## SbPbS2 in P63/mmc
DFT (r2SCAN) results
V/N: 27.4 Å³ per atom

## SrTiO3 in Imma, -0.8% biaxial strain in the (001) plane
DFT (LDA) results
V/N: 11.4 Å³ per atom
observed: unstrained SrTiO3 (Pm-3m): volume = 11.91 Å³/atom (diffraction)

## Co2Si in P-62m
MACE-MPA-0 (machine-learned potential) results
V/N: 11.1 Å³ per atom
observed: Co2Si (Pnma): volume = 10.89 Å³/atom (diffraction)

## thortveitite-type Mg₂As₂O₇
DFT (r2SCAN) results
V/N: 11.8 Å³ per atom
observed: volume = 11.77 Å³/atom (diffraction)

## Nb₂MoRu₉ in #123, -4.5% (110) biaxial strain
PET-OMat-S (machine-learned potential) results
V/N: 13.9 Å³ per atom

## A15 Mo₃Si in #223
PET-OMat-S (machine-learned potential) results
V/N: 14.7 Å³ per atom
observed: volume = 14.61 Å³/atom (diffraction)

## Zr₂PbO₃ in #187
DFT (PBEsol) results
V/N: 14.3 Å³ per atom

## Pb₂SnO₃ in #11, -3.6% [100] uniaxial strain
DFT (LDA) results
V/N: 18.1 Å³ per atom

## TaW₃Ag in #8, -2% [001] uniaxial strain
DFT (r2SCAN) results
V/N: 16.4 Å³ per atom

## LaYO₃ in #156, +2% [0001] uniaxial strain
DFT (PBEsol) results
V/N: 14.7 Å³ per atom

## BaNi₂AsSb in #107
DFT (PBE) results
V/N: 21.6 Å³ per atom

## AuCu5Sn6 in P-3m1, +1.5% uniaxial strain along [0001]
DFT (r2SCAN) results
V/N: 19.5 Å³ per atom

## In2GaP2As in P-3m1
DFT (LDA) results
V/N: 19.3 Å³ per atom

## Nb₂SeS in #187
DFT (PBE) results
V/N: 16.9 Å³ per atom

## Cs₂YAgCl₆ in #225, -1% (001) biaxial strain
PET-OMAD-S (machine-learned potential) results
V/N: 29.2 Å³ per atom

## kesterite-type Cu₂ZnGeTe₄, -1.6% (001) biaxial strain
DFT (r2SCAN) results
V/N: 26.8 Å³ per atom